Au5Cu3 in P4/mmm
functional: EAM (force field)
lowest ω_opt(Γ) (< 0 if imaginary): 39.94 cm-1

CrS in P63/mmc, +1.2% biaxial strain in the (0001) plane
functional: MACE-MPA-0 (machine-learned potential)
volume per atom: 14.6 Å^3/atom
expt.: unstrained CrS (P63/mmc): volume = 14.81 Å³/atom (diffraction)